revPBE+D3 predicts that BGO (Bi4Ge3O12) has a compression modulus of 56 GPa.
As measured, I6 Rb2 Te1 (P4/mnc) has an optical gap of 1.43 eV (optical). PBE0 gives I6 Rb2 Te1 (#225) a computed band gap Eg of 2.55 eV.
Experiment gives Fe2GeO4 (Fd-3m) an optical gap of 2.3 eV (spinel, single crystal, approximate, optical absorption edge). HSE06+D3 predicts that spinel Fe2GeO4 (remark: D3 may have made this false) has a computed smallest direct gap of 2.20 eV.
When NiS (P63/mmc) is measured, a = 3.437, c = 5.35 Å (B8_1 (NiAs type)). r²SCAN+rVV10 predicts that hexagonal NiS has a lattice constant a of 3.453 Å and a unit-cell parameter c of 5.370 Å.
Experiment gives Ba2 In1 Sb1 Se5 (Cmc21) a = 4.305, b = 18.968, c = 13.034 Å (153 K, diffraction, on the paper's own axes). r²SCAN+D3 predicts that Ba2 In1 Sb1 Se5 (#36) has a lattice constant a of 4.301 Å, a unit-cell edge length b of 19.036 Å and a unit-cell parameter c of 13.165 Å.
r²SCANh gives LaNi (Cmcm) a mean atomic volume of 22.8 Å³ per atom.
When ZrPd (Cm) is measured, the formation enthalpy is -122.6 kJ/mol (high-temperature mixing calorimetry at 1400 K). PET-OMATPES (a learned potential that was trained on r²SCAN), at its own relaxed structure and not DFT's predicts that CrB-type ZrPd has a ΔEf of -0.69 eV per atom.
Experiment gives ZnGeAs2 (I-42d) a band gap of 1.15 eV (chalcopyrite, at Γ). an optimally tuned hybrid with spin-orbit coupling predicts that chalcopyrite ZnGeAs2 (I-42d) (on the r2SCAN structure) has a computed smallest direct gap of 0.90 eV.